Simulation summary

formula & symmetry & case & theory & remark & result & observed \\
\hline
FrSbO3 & R-3 & N substituting for O, 1 in 18 & HSE06 & doubtful & theoretical widest DOS gap near the Fermi level E$_F$ 2.849 eV & - \\
InBi & P4/nmm, No. 129 & substitutional rhenium on the indium site, with 6.25% rhenium & optPBE-vdW & - & DOS within ~0.4 eV of E$_F$ 0.473 states/eV per atom & - \\
Fe$_8$CoNi & P3m1, No. 156 & - & MACE-MPA-0 (machine-learned potential) & - & C$_{44}$ 32.87 GPa; Poisson's ratio (Voigt–Reuss–Hill average) 0.202 & - \\
Eu$_2$RuH$_6$ & Fm$\bar{3}$m, No. 225 & (110) surface plane, slab thickness = 7.8 Å & PBEsol & - & surface energy per unit area 0.83 J m-2 & - \\
TaW3S5Se3 & Pm & neutral W vacancy (next to 2 S and 4 Se), 24-atom cell, from the pure elements & r2SCAN+D3(BJ)-ATM & doubtful: it includes the strain energy of another functional's geometry & formation energy 4.08 eV & - \\
LaNbMnGe2 & I-4m2 & (100) surface, 4.0 Å film & rev-vdW-DF2 & - & net magnetic moment μ 0.17 μ_B/atom & - \\
ordered Mg$_{0.25}$Cd$_{0.25}$Zn$_{0.5}$O & I$\bar{4}$m2, No. 119 & - & PBEsol & doubtful: the gap is so narrow that the bands may be inverted & m$_e$* 0.20 mₑ & - \\
V$_7$Ni & Im$\bar{3}$m, No. 229 & neutral vacancy on the nickel sublattice, 32-atom simulation cell, Ni-rich chemical potentials & r2SCAN & - & formation energy 2.72 eV & - \\
MoSSe & Pnnm, No. 58 & - & GFN1-xTB (tight binding) & - & theoretical band gap E$_g$ 1.62 eV & MoSSe (Janus 1H monolayer, P3m1): optical gap = 1.75 eV (monolayer, 77 K, photoluminescence) \\
Mn5FeGeGa & Amm2 & - & r2SCAN & doubtful: it includes the strain energy of another functional's geometry & ΔH$_{mix}$ relative to Mn$_6$GeGa (Amm2) and Fe$_6$GeGa (Amm2) 52.48 meV atom⁻¹ & - \\
alpha-Ga$_2$O$_3$ & R$\bar{3}$c, No. 167 & substitutional tantalum on the gallium site, substitution level 1/16 & LDA & doubtful: the moment doesn't fit the electron count, so bands are partly filled on this k-mesh & total magnetic moment per cell 1.48 μB; highest spin magnetic moment among all atomic sites 0.873 μB & - \\
ordered Cd$_{0.8}$Hg$_{0.2}$S$_{0.6}$Te$_{0.4}$ & Cm, No. 8 & substitutional antimony on the tellurium site (site 1 of 2), substitution level 1/6 & OFR2 & doubtful & total magnetic moment per cell 0.117 μB; highest spin magnetic moment among all atomic sites 0.025 μB & - \\
Ba3V4O13 & C2/c & Br substituting for O (site 1 of 7), 1 in 26 & HSE06 & - & a-axis lattice constant 15.88 angstrom; unit-cell parameter b 9.479 angstrom; length of lattice vector c 10.13 angstrom; average nearest-neighbor distance at the 2-coordinate dopant site 2.466 angstrom; ΔV$_{atom}$/V$_{atom}$ 4.916 % & - \\
Co$_2$AgCu & R$\bar{3}$m, No. 166 & - & PBEsol & - & volume 12.4 Å3/atom & - \\
trigonal ordered WVS3.5Se0.5 & P3m1, no. 156 & As atom occupying a S lattice site (As_{S}) (site 6 of 7), 1 in every 21 substituted & PBEsol+DMFT & - & highest long-lived on-site d-electron moment in the paramagnetic (PM) phase 0.563 μB; largest instantaneous d-electron local moment 1.853 μB & - \\
TaReSi & P31m, No. 157 & substitutional vanadium on the tantalum site, substitution level 1/9 & r2SCAN & - & DOS within ~0.4 eV of E$_F$ 0.557 states/eV per atom & - \\